DFT results

At the PBE+D3(BJ) level, a two-dimensional structure of rhombohedral Bi1 Sb1 Se2 Te1 (No. 160) (1 layer) shows a VBM depth below vacuum of 5.58 eV.

At the rev-vdW-DF2 level, a two-dimensional structure of monoclinic Ge1 S3 Se3 Sn2 (No. 8) (2 layers) (remark: doubtful) shows a VBM depth below vacuum of 5.93 eV.

At the HSE06@PBE level, a two-dimensional structure of orthorhombic Sb2 Se3 (No. 62) (3 layers) shows a VBM depth below vacuum of 5.26 eV. In the lab, Sb2 Se3 (orthorhombic, Pbnm setting, Pnma) shows an ionisation energy of 5.13 eV ((100) face, XPS valence band edge and secondary electron cut-off).

At the PBE level, the (11-20) surface plane of rhombohedral Ca1 Li4 Mg1 Si2 (No. 160) (6.7 Å film) shows a VBM depth below vacuum of 3.51 eV.

According to PBE, the (10-11) surface plane of trigonal Al2 Ca1 Ge2 (No. 164) (6.5 Å film) has a VBM depth below vacuum of 4.21 eV.

According to PBEsol, the (100) surface of LaSbTe (P4/nmm) (8.8 Å film) has a VBM depth below vacuum of 4.49 eV.

At the PBE+D3(BJ) level, a two-dimensional structure of monoclinic Ga2 Sb4 Se6 Te3 (No. 8) (1 layer) (remark: doubtful) shows a VBM depth below vacuum of 4.74 eV.

At the PBE level, the (110) surface of antifluorite Na2Se (Fm-3m) (9.7 Å film) shows a VBM depth below vacuum of 4.60 eV.

At the LDA level, the (11-20) surface plane of trigonal Al1 B1 N2 (No. 156) (8.6 Å film) shows a VBM depth below vacuum of 5.42 eV.

According to PBE+D3, a two-dimensional structure of Bi2 In1 Sb1 Te6 (remark: doubtful) has a VBM depth below vacuum of 5.27 eV.

At the LDA level, the (11-20) surface plane of rhombohedral Al3 As1 Ga1 Sb3 (No. 160) (8.6 Å film) shows a VBM depth below vacuum of 4.96 eV.

At the PBEsol level, the (100) surface of tetragonal YOCl (P4/nmm) (9.8 Å film) shows a VBM depth below vacuum of 5.99 eV.